| formula | space group | functional | E<sub>f</sub> [eV atom⁻¹] | measured |
|---|---|---|---|---|
| C11b Hf<sub>2</sub>Cu | - | optB88-vdW | -0.18 | - |
| rhombohedral antimony(III) telluride | - | DFT (LDA) | -0.12 | formation enthalpy = -56.5 kJ/mol, or -0.117 eV/atom (rhombohedral, 298 K) |
| HoAu3 | Pmmn | vdW-DF3-opt2 | -0.77 | - |
| FeGa3 | P42/mnm | PBE+D3 | -0.26 | formation enthalpy = -99.2 kJ/mol, or -0.257 eV/atom (powder, 298 K, direct synthesis calorimetry) |
| orthorhombic neodymium gallate | - | revPBE+D3 | -2.64 | - |
| Heusler Ni<sub>2</sub>MnSn | No. 225 | r²SCAN+rVV10, corrected for spin-orbit coupling | -0.26 | formation enthalpy = -118.8 kJ/mol, or -0.3078 eV/atom (298 K, direct reaction calorimetry) |
| orthoferrite ytterbium ferrite | No. 62 | r²SCAN+rVV10 | -2.65 | - |
| CoSn-type RhPb | - | rVV10 | -0.02 | formation enthalpy = -33 kJ/mol (high-temperature direct synthesis calorimetry) |
| C15 ZrZn<sub>2</sub> | - | revPBE | -0.29 | formation enthalpy = -148 kJ/mol (298 K) |
| Ag<sub>8</sub>GeS<sub>6</sub> | No. 33 | r²SCAN+D3 | -0.22 | formation enthalpy = -310 kJ/mol, or -0.214 eV/atom (298 K, EMF) |
| trigonal CsTa₃O₆(SeO₃)₂ | P3̄m1 | MS2 | -2.18 | - |
| cubic CsSnCl3 | Pm-3m | optB88-vdW | -1.69 | - |
| Y<sub>2</sub>Mo<sub>4</sub>O<sub>15</sub> | No. 14 | hybrid DFT (HSE06) | -2.45 | - |
| Sr2Si5N8 | Pmn21 | DFT (r2SCAN) | -1.40 | - |
| A15 V3Si | Pm-3n | revPBE | -0.45 | formation enthalpy = -163.3 kJ/mol (powder, 298.15 K, fluorine bomb combustion calorimetry) |
| tetragonal dimolybdenum nitride | - | MS2 | -0.28 | formation enthalpy = -81.9 kJ/mol (at 298 K, by combustion calorimetry) |
| AlB2-type NbB2 | P6/mmm | hybrid DFT (HSE06) | -0.81 | formation enthalpy = -255.9 kJ/mol (298 K, fluorine bomb calorimetry) |
| triclinic ruthenium tetraphosphide | - | r²SCAN-L | -0.46 | - |
| KAsSe<sub>2</sub> | No. 9 | r²SCAN+rVV10 | -0.71 | - |
| marcasite-type osmium diphosphide | - | optB88-vdW | -0.51 | formation enthalpy = -31.5 kcal/mol (298 K) |
| Ba3NiTa2O9 | P-3m1 | DFT (LDA) | -3.06 | - |
| ReB4 | P63/mmc | r²SCAN+D4 | -0.21 | - |
| Sr<sub>4</sub>V<sub>2</sub>O<sub>4</sub>(Se<sub>2</sub>O<sub>5</sub>)(SeO<sub>3</sub>)<sub>4</sub> | No. 43 | rev-vdW-DF2 | -1.90 | - |
| xenotime terbium phosphate | - | DFT (PBE) | -3.01 | formation enthalpy = -1969 kJ/mol (powder, 298.15 K, oxide-melt solution calorimetry) |